Task: estimate the CHGNet 0.3.0 (machine-learned potential) result for an atomically thin sheet of ZrNCl (both in-plane lattice constants changed by -2.4%) (remark: without LO-TO splitting).
Answer: highest optical phonon frequency at Γ 465 cm^-1

Q: What does PBE give for ZnGeN2 (R3m) (+1.6% biaxial strain in the (0001) plane, other dimensions held) (remark: without LO-TO splitting)?
A: The highest optical phonon frequency at Γ is 704 cm^-1.
Experimentally, unstrained ZnGeN2 (Pna21) has a highest zone-centre phonon of 785.9 cm⁻¹ (single crystal, polarized micro-Raman).

Q: What does r²SCAN give for FeAl (Pm-3m) (remark: without LO-TO splitting)?
A: The highest optical phonon frequency at Γ is 366 cm^-1.

Task: estimate the r²SCAN result for tetragonal HfSiSe (P4/nmm) ((001) in-plane biaxial strain of -1%) (remark: without LO-TO splitting).
Answer: highest optical phonon frequency at Γ 334 cm^-1

Task: estimate the PET-OMAD-S (machine-learned potential) result for tetragonal HfZrO$_{4}$ (P-4m2) (-1% axial strain in the [001] direction) (remark: without LO-TO splitting).
Answer: highest optical phonon frequency at Γ 649 cm^-1

Task: estimate the PET-MAD-S 1.6 (machine-learned potential) result for tetragonal W$_{3}$MoS$_{12}$ (P4mm) (remark: without LO-TO splitting).
Answer: highest optical phonon frequency at Γ 535 cm^-1

Task: estimate the WC result for Ge2STe (Pm) (remark: without LO-TO splitting).
Answer: highest optical phonon frequency at Γ 231 cm^-1

Q: What does PET-MAD-S 1.6 (machine-learned potential) give for ScNbSi2 (Pmn21) (+1.2% biaxial strain in the (010) plane) (remark: without LO-TO splitting)?
A: The highest optical phonon frequency at Γ is 410 cm^-1.

Q: What does MACE-MPA-0 (machine-learned potential) give for tetragonal NbAu (P4/nmm) (remark: without LO-TO splitting)?
A: The highest optical phonon frequency at Γ is 202 cm^-1.

Q: What does PBEsol give for CuPt-ordered InGaSb$_{2}$ (remark: without LO-TO splitting)?
A: The highest optical phonon frequency at Γ is 207 cm^-1.

Q: What does PBEsol give for rhombohedral In$_{2}$GaAlP$_{4}$ (R3m) (pressure: 3 GPa) (remark: without LO-TO splitting)?
A: The highest optical phonon frequency at Γ is 448 cm^-1.

Task: estimate the r²SCAN result for tetragonal HfZr$_{2}$TiO$_{8}$ (I-42m) (remark: without LO-TO splitting).
Answer: highest optical phonon frequency at Γ 751 cm^-1

Task: estimate the r²SCAN result for TaGeC2 (P63mc) (remark: without LO-TO splitting).
Answer: highest optical phonon frequency at Γ 641 cm^-1

Task: estimate the GFN1-xTB (tight binding) result for hexagonal Ni$_{6}$MoSi$_{6}$ (P6/mmm) ((0001) in-plane biaxial strain of +2.4%) (remark: without LO-TO splitting).
Answer: highest optical phonon frequency at Γ 422 cm^-1

Q: What does PBEsol give for diamond cubic Si (Fd-3m) (remark: without LO-TO splitting)?
A: The highest optical phonon frequency at Γ is 509 cm^-1.
Experimentally, Si (Fd-3m) has a highest zone-centre phonon of 520.2 cm⁻¹ (diamond, single crystal, 298 K, Raman scattering).

Task: estimate the PBE result for rock-salt ScN (Fm-3m) (remark: without LO-TO splitting).
Answer: highest optical phonon frequency at Γ 282 cm^-1
Measurements on ScN (Fm-3m) find a highest zone-centre phonon of 340.7 cm⁻¹ (film, spectroscopic ellipsometry).

Q: What does rev-vdW-DF2 give for hexagonal GeC (P6$_{3}$/mmc) (pressure: 1.5 GPa) (remark: without LO-TO splitting)?
A: The highest optical phonon frequency at Γ is 852 cm^-1.

Q: What does PBE+D3(BJ) give for hexagonal WMoS$_{4}$ (P-6m2) (pressure: 0.5 GPa) (remark: without LO-TO splitting)?
A: The highest optical phonon frequency at Γ is 469 cm^-1.

Task: estimate the PBE result for rhombohedral GaSc$_{3}$O$_{6}$ (R-3) (pressure: 12 GPa) (remark: without LO-TO splitting).
Answer: highest optical phonon frequency at Γ 698 cm^-1

Q: What does PBE give for Li2PbAl (P4/mmm) (remark: without LO-TO splitting)?
A: The highest optical phonon frequency at Γ is 338 cm^-1.

Task: estimate the PBEsol result for AlB2-type TiB$_{2}$ (P6/mmm) (remark: without LO-TO splitting).
Answer: highest optical phonon frequency at Γ 902 cm^-1

Q: What does PBEsol give for BCT-ZnO (pressure: 3 GPa) (remark: without LO-TO splitting)?
A: The highest optical phonon frequency at Γ is 586 cm^-1.
In the lab, ZnO (P63mc) at ambient pressure shows a highest zone-centre phonon of 551.7 cm⁻¹ (single crystal, 10 K, inelastic neutron scattering).

Task: estimate the LDA result for HgZnTe2 (P-4m2) (remark: without LO-TO splitting).
Answer: highest optical phonon frequency at Γ 181 cm^-1

Q: What does PET-OMAD-S (machine-learned potential) give for HfO2 (P42/nmc) (remark: without LO-TO splitting)?
A: The highest optical phonon frequency at Γ is 654 cm^-1.
In the lab, HfO2 (P21/c) shows a highest zone-centre phonon of 773 cm⁻¹ (Raman scattering).

Task: estimate the MACE-MPA-0+D3(BJ) (machine-learned potential) result for Zr3Si3N8 (R3) (remark: without LO-TO splitting).
Answer: highest optical phonon frequency at Γ 723 cm^-1

Q: What does PBE+D3(BJ) give for orthorhombic SiPBr (Ima2) (remark: without LO-TO splitting)?
A: The highest optical phonon frequency at Γ is 598 cm^-1.

Task: estimate the PBEsol result for trigonal CdSiCS (P3m1) (-1.5% strain along the [0001] axis, no transverse cell relaxation) (remark: without LO-TO splitting).
Answer: highest optical phonon frequency at Γ 653 cm^-1

Task: estimate the PET-OMat-S+D3(BJ) (machine-learned potential) result for hexagonal InGaSeTe (P-6m2) (remark: without LO-TO splitting).
Answer: highest optical phonon frequency at Γ 271 cm^-1

Q: What does PBEsol give for trigonal CdSiMoO$_{6}$ (P312) (+3.6% axial strain in the [1-100] direction) (remark: without LO-TO splitting)?
A: The highest optical phonon frequency at Γ is 773 cm^-1.

Q: What does LDA give for hexagonal Zn$_{2}$Br$_{3}$I (P-6m2) (remark: without LO-TO splitting)?
A: The highest optical phonon frequency at Γ is 186 cm^-1.

Task: estimate the SevenNet-0 (machine-learned potential) result for orthorhombic ZrMoN$_{2}$ (Pmm2) (remark: without LO-TO splitting).
Answer: highest optical phonon frequency at Γ 566 cm^-1

Q: What does PBEsol give for cubic Ac$_{2}$ZnHg (Fm-3m) (remark: without LO-TO splitting)?
A: The highest optical phonon frequency at Γ is 88 cm^-1.